Calculated properties

2H-S<sub>2</sub>Sn (space group P-3m1, no. 164)
functional: HSE06@PBE
theoretical smallest direct gap: 2.593 eV
measured: smallest direct gap = 2.88 eV (optical measurement)

ordered Sc<sub>0.5</sub>In<sub>0.5</sub>N (space group R-3m, no. 166)
functional: SCAN
remark: doubtful: it includes the strain energy of another functional's geometry
energy of formation: -1.0 eV per atom

Ge<sub>2</sub>HfO<sub>8</sub>Si (space group C2/m, no. 12)
functional: LDA
energy of formation: -2.7 eV per atom

Hg<sub>2</sub>Mg<sub>2</sub>Se<sub>3</sub>Te (space group Pm, no. 6), lattice fixed to that of Cd<sub>2</sub>Hg<sub>2</sub>Se<sub>3</sub>Te
functional: PBE
theoretical smallest direct gap: 0.329 eV

MgZn3O4 (space group P3m1), -1.6% uniaxial strain along [1-100]
functional: rigid-ion Morse (force field)
energy relative to the unstrained cell: 0.915 meV/atom
uniaxial stress, positive in tension: -1.539 GPa

beta′-ZnAg (space group Pm-3m)
functional: PBE
remark: doubtful
mean Fermi velocity: 13.99 10⁵ m/s

Ge<sub>2</sub>Pb<sub>3</sub>Te<sub>5</sub> (space group R-3m, no. 166), +2% biaxial (10-10) strain at constant perpendicular cell length
functional: PBEsol
hole mass (harmonic mean over directions): 0.114 m_e
energy relative to the unstrained cell: 8.276 meV/atom
mean in-plane stress, positive in tension: 2.175 GPa

marcasite-type As<sub>2</sub>Ru, under uniaxial strain of +0.5% in the [010] direction
functional: PBEsol
volume: 17 Å³ per atom
measured: unstrained As2Ru (Pnnm): volume = 16.61 Å³/atom (diffraction)

Ge<sub>2</sub>N<sub>8</sub>SiSn<sub>3</sub> (space group Pm, no. 6)
functional: RPBE
mean electron mass: 0.20 electron masses

NaNdS<sub>2</sub> (space group R-3m, no. 166), (0001) plane strained biaxially by +1%
functional: PBE
lowest optical phonon at the zone centre (negative if imaginary): 106.6 cm⁻¹

Co2NiPt (space group I4/mmm)
functional: revPBE
density of states within about 0.2 eV of the Fermi level: 1.093 states/eV per atom
mean Fermi velocity: 3.083 10⁵ m/s
spin polarisation near the Fermi level: -71.28 %
largest spin moment on one atom: 1.870 μB

Au2GaAl3 (space group Pmmm), at 6 GPa
functional: PW91
density of states within about 0.2 eV of the Fermi level: 0.376 states/eV per atom

Bi<sub>2</sub>GeS<sub>2</sub>Te<sub>2</sub> (space group R3m, no. 160), pressurized to 1.5 GPa
functional: rVV10
lattice constant a: 4.163 Å
lattice constant c: 39.12 Å
density: 6.871 g/cm³
mean distance to the nearest neighbour: 2.877 Å

Ga4SeS3 (space group Pm)
functional: GW (G0W0 from PBE)
theoretical smallest direct gap: 2.872 eV

AsB<sub>2</sub>N (space group Amm2, no. 38)
functional: optB88-vdW
theoretical band gap: 0.0 eV

Ga3SbAs2 (space group P3m1)
functional: PBE0
theoretical smallest direct gap: 0.733 eV

ZrSi4C5 (space group R3m)
functional: GFN1-xTB (tight binding)
theoretical smallest direct gap: 0.950 eV

AlAs<sub>3</sub>In<sub>2</sub> (space group Cc, no. 9)
functional: PBEsol
remark: doubtful: it includes the strain energy of another functional's geometry
energy of formation: -0.3 eV per atom

AgCa<sub>2</sub>Co (space group P4/mmm, no. 123), (001) plane strained biaxially by -1%
functional: revPBE
net moment: 0.2 μB per atom

GaAlO3 (space group R32), +1.5% biaxial strain in the (0001) plane
functional: PBEsol
lattice constant a: 4.967 Å
lattice constant c: 13.11 Å
density: 5.148 g/cm³
mean distance to the nearest neighbour: 1.913 Å
shortest distance from Al to its first shell of neighbours: 1.889 Å
longest distance from Al to its first shell of neighbours: 1.993 Å

ordered Mg<sub>0.25</sub>Zn<sub>0.75</sub>S (space group Pm, no. 6), Pm atomic arrangement with 42% mixed pairs
functional: SevenNet-l3i5+D3(BJ) (machine-learned potential)
volume: 20 Å³ per atom

FeSi-type CrSi
functional: PBEsol
lattice constant a: 4.556 Å
density: 5.626 g/cm³
mean distance to the nearest neighbour: 2.291 Å
shortest distance from Cr to its first shell of neighbours: 2.291 Å
longest distance from Cr to its first shell of neighbours: 2.795 Å
measured: a = 4.629 Å (cubic B20, X-ray diffraction), density = 5.38 g/cm³ (B20)

PtS<sub>2</sub> (space group P6<sub>3</sub>mc, no. 186)
functional: LDA
elastic constant C33: 48.11 GPa
elastic constant C44: 19.94 GPa

Au<sub>3</sub>Cd<sub>2</sub> (space group C2/m, no. 12)
functional: PBEsol
volume: 18 Å³ per atom

Al<sub>3</sub>Y<sub>2</sub>Zr<sub>3</sub> (space group Amm2, no. 38)
functional: LAK
remark: doubtful: it includes the strain energy of another functional's geometry
energy of formation: -0.1 eV per atom

hcp Co, (0001) plane strained biaxially by +0.8%
functional: MEAM (force field)
energy relative to the unstrained cell: 1.616 meV/atom
mean in-plane stress, positive in tension: 2.870 GPa

α-MgH2 (space group P42/mnm)
functional: PBEsol
volume: 10 Å³ per atom
measured: volume = 10.27 Å³/atom (diffraction)

TiMo2TaTe8 (space group Pmm2)
functional: PET-MAD-S 1.6 (machine-learned potential)
remark: doubtful: it includes the strain energy of another functional's geometry
energy of formation: -0.4 eV per atom

zinc-blende Si<sub>0.5</sub>Ge<sub>0.5</sub>
functional: HSE06@PBE
theoretical smallest direct gap: 2.496 eV

Al<sub>2</sub>CdO<sub>6</sub>Sn (space group P-6m2, no. 187)
functional: PBEsol
volume: 12 Å³ per atom

ordered Ge<sub>0.4</sub>Si<sub>0.6</sub> (space group C2/m, no. 12), (001) plane strained biaxially by +2.4%
functional: LAK
hole mass (harmonic mean over directions): 0.177 m_e

AgLaPb<sub>5</sub> (space group P4/mmm, no. 123), (001) plane strained biaxially by +0.75%
functional: PBE
density of states within about 0.2 eV of the Fermi level: 0.468 states/eV per atom
mean in-plane stress, positive in tension: 0.216 GPa